Calculated properties

DFT (PBE) gives double perovskite Ba₂BiO₆Y [Fm3̄m, no. 225] a volume of 16 Å³/atom. In experiments on it, the volume is 15.73 Å³/atom (diffraction).
DFT (PBEsol) gives N₂TiZr [P4/mmm, no. 123] a volume of 11 Å³/atom.
DFT (PBE) gives Fe2CoNi [P2/m] a volume of 11 Å³/atom.
DFT (PBE) predicts that InAlPAs [Pmm2] (-1.5% biaxial strain in the (001) plane) has a volume of 24 Å³/atom.
PET-OMAD-S+D3(BJ) (machine-learned potential) gives Cd3SSeTe [P1] (Cm order with 71% unlike pairs) a volume of 28 Å³/atom.
DFT (PBE) predicts that W2MoO9 [Cmmm] has a volume of 15 Å³/atom.
PET-MAD-S 1.6+D3(BJ) (machine-learned potential) predicts that LiH [Fm-3m] (-1% uniaxial strain along [111]) has a volume of 8 Å³/atom. As measured, unstrained LiH (Fm-3m) has a volume of 8.45 Å³/atom (diffraction).
DFT (PBE) predicts that CaCo₂O₄ [Pmmn, no. 59] has a volume of 11 Å³/atom.
DFT (PBE) gives Se₅TaV [I4mm, no. 107] a volume of 38 Å³/atom.
CHGNet 0.3.0 (machine-learned potential) gives CuNi₂Sn [Amm2, no. 38] (at 4.5 GPa) a volume of 13 Å³/atom. When CuNi2Sn (Fm-3m) at ambient pressure is measured, the volume is 13.05 Å³/atom (diffraction).
PBEsol+D3(BJ) predicts that CaSO4 [F-43m] (+1% uniaxial strain along [111]) has a volume of 25 Å³/atom. Experimentally, unstrained CaSO4 (Cmcm) has a volume of 12.63 Å³/atom (diffraction).
PET-OMAD-S (machine-learned potential) predicts that Ga3AlN4 [Pmc21] (+3% uniaxial strain along [100]) has a volume of 11 Å³/atom.
DFT (PBEsol) predicts that AlCHfNb [P3̄m1, no. 164] has a volume of 15 Å³/atom.
DFT (PBE) gives C₂SiTi [P6₃mc, no. 186] a volume of 12 Å³/atom.
TPSS predicts that NiSi2 [Fm-3m] has a volume of 13 Å³/atom. As measured, it has a volume of 13.17 Å³/atom (diffraction).
PET-OMat-S (machine-learned potential) gives FeO₃Sb [R3m, no. 160] a volume of 14 Å³/atom.
r2SCAN meta-GGA gives rock salt AgBr [Fm3̄m, no. 225] (at 3 GPa) a volume of 23 Å³/atom. Measurements on AgBr (Fm-3m) at ambient pressure find a volume of 24.07 Å³/atom (diffraction).
optB88-vdW gives MoS₄W [P6̄m2, no. 187] (-1% biaxial strain in the (0001) plane) a volume of 18 Å³/atom.
PET-OMat-S (machine-learned potential) gives Y2AgGa [P4/mmm] (at 1.5 GPa) a volume of 23 Å³/atom.
PET-OMAD-S (machine-learned potential) predicts that hcp Ag [P63/mmc] (-2.4% biaxial strain in the (0001) plane) has a volume of 16 Å³/atom. In the lab, unstrained Ag (P63/mmc) shows a volume of 17.81 Å³/atom (diffraction).
PET-OMat-S (machine-learned potential) gives B₄Co₂NiPt [Pm, no. 6] a volume of 9 Å³/atom.
r²SCAN+rVV10 gives BiO₆Sn₂Ta [Pmm2, no. 25] a volume of 16 Å³/atom.
PET-OMat-S (machine-learned potential) gives Au₂Ge₂Te₅ [P3̄m1, no. 164] a volume of 26 Å³/atom.
SevenNet-0+D3(BJ) (machine-learned potential) predicts that AlAs₂Li₃Mo₂O₁₄ [P1̄, no. 2] (+1.2% uniaxial strain along [001]) has a volume of 11 Å³/atom. Experiment gives unstrained AlAs2Li3Mo2O14 (P-1) a volume of 11.31 Å³/atom (298 K, diffraction).
DFT (PBE) predicts that ZrTiGeSi3 [C2] has a volume of 16 Å³/atom.
MACE-MPA-0 (machine-learned potential) gives Ba₂CdS₆Te [I4/m, no. 87] (at 3 GPa) a volume of 26 Å³/atom.
PET-MAD-S 1.6 (machine-learned potential) gives TaNbO5 [Pm] (-1% biaxial strain in the (001) plane) a volume of 14 Å³/atom.
PET-OMat-S (machine-learned potential) predicts that N₂W [P6₃/mmc, no. 194] (-2.4% uniaxial strain along [0001]) has a volume of 10 Å³/atom. As measured, unstrained N2W (R-3m) has a volume of 13.18 Å³/atom (diffraction).
PET-OMat-S (machine-learned potential) predicts that PdNi3GeSi3 [Pm] (at 8 GPa) has a volume of 13 Å³/atom.
DFT (PBE) gives TiCo2Pd [P4mm] a volume of 13 Å³/atom.
r2SCAN meta-GGA gives BiO₄P [Cmmm, no. 65] a volume of 12 Å³/atom. As measured, BiO4P (P21/m) has a volume of 13.44 Å³/atom (diffraction).
DFT (PBEsol) gives AlFe₂Mn [I4/mmm, no. 139] a volume of 11 Å³/atom.